DFT results

crystal & symmetry & system & method & remark & result & observed \\
\hline
B2 CoFe & - & aluminum at the cobalt position, 1 out of 16 & DFT (PBEsol) & - & substitution energy E$_{sub}$ -0.24 eV & - \\
Ag$_{2}$HgGeSTe$_{3}$ & Cm, no. 8 & arsenic at the sulfur position, 1 out of 4 & r2SCAN meta-GGA & - & substitution energy E$_{sub}$ 1.12 eV & - \\
ZrMo3S7Te & P3m1 & neutral Mo vacancy (site 3 of 3), 36-atom cell, from the pure elements & r2SCAN+D3(BJ) & - & formation energy 6.27 eV & - \\
NaAgIn2Te4 & I-4 & neutral Ag-on-In antisite (site 2 of 2), 32-atom cell & DFT (PBEsol) & doubtful: the moment doesn't fit the electron count, so bands are partly filled on this k-mesh & cell spin magnetic moment 0.520 Bohr magnetons; largest atomic spin magnetic moment 0.040 Bohr magnetons & - \\
Ti$_{3}$Rh$_{2}$NiGaAl$_{2}$ & Amm2, no. 38 & - & HSE06 hybrid DFT & - & G$_{Hill}$ 92.96 GPa; isotropic Young's modulus in the Voigt–Reuss–Hill (VRH) scheme 237.0 GPa; polycrystalline Poisson's ratio ν (Hill average) 0.275 & - \\
Mo-Co-Al compound MoCo$_{3}$Al$_{2}$ & P4/mmm, no. 123 & - & EAM (force field) & doubtful: it relaxed to a cell whose proportions differ from the given one's by over 8% & lowest q = 0 optical phonon frequency ν$_{opt}$ (minus sign if imaginary) 90.56 cm-1 & - \\
Hf$_{2}$Nb$_{3}$C$_{5}$ (hafnium niobium carbide) & C2/m, no. 12 & tantalum at the niobium position (site 1 of 2), 1 out of 9 & DFT (PBEsol) & - & DOS within ~0.4 eV of E$_{F}$ 0.293 states/eV per atom & - \\
In6PAs2Sb3 & P3m1 & C substituting for P, 1 in 4 & DFT (PBEsol) & - & calculated ε(lowest unoccupied) − ε(highest occupied) 0.000 eV & - \\
Mg-Rh-Cu-Hg compound Mg$_{15}$Rh$_{3}$CuHg$_{2}$ & C2/m, no. 12 & - & HSE06 hybrid DFT & - & calculated electronic band gap 0.00 eV & - \\
Ba2Au & I4/mmm & neutral Au vacancy, 27-atom cell, Ba-rich & vdW-DF2 & doubtful: it includes the strain energy of another functional's geometry & formation energy 0.23 eV & - \\
Y$_{10}$In$_{3}$Te$_{3}$ (yttrium indium telluride) & P$\bar{6}$2m, no. 189 & sulfur at the tellurium position, 1 out of 6 & r2SCAN+rVV10 & - & substitution energy E$_{sub}$ -0.37 eV & - \\
AgCuS (silver copper sulfide) & Pnma, no. 62 & - & DFT (PBEsol) & - & calculated electronic band gap 0.31 eV & AgCuS (room-temperature orthorhombic (beta), Cmc21): band gap 0.9 eV (optical diffuse reflectance) \\
Ba$_{4}$GeBr$_{4}$ & C2/m, no. 12 & - & rev-vdW-DF2 & - & CBM effective mass 0.54 m_0 & - \\
La-Pt-Zn compound LaPt$_{4}$Zn & F$\bar{4}$3m, no. 216 & neutral lanthanum vacancy, calculated in a cell of 24 atoms & HSE06 hybrid DFT & - & DOS within ~0.4 eV of E$_{F}$ 0.519 states/eV per atom & - \\
NbVMo$_{2}$F$_{12}$ (niobium vanadium molybdenum fluoride) & I4/mmm, no. 139 & - & r2SCAN meta-GGA & not the ground state; doubtful: the cell and its end members may not have kept one structure & mixing energy relative to VMoF$_{6}$ and NbMoF$_{6}$ in the P4/mmm structure -53.01 meV per atom & - \\
AgCu$_{5}$P (silver copper phosphide) & P4/mmm, no. 123 & - & DFT-LDA & - & DOS within ~0.4 eV of E$_{F}$ 0.335 states/eV per atom & - \\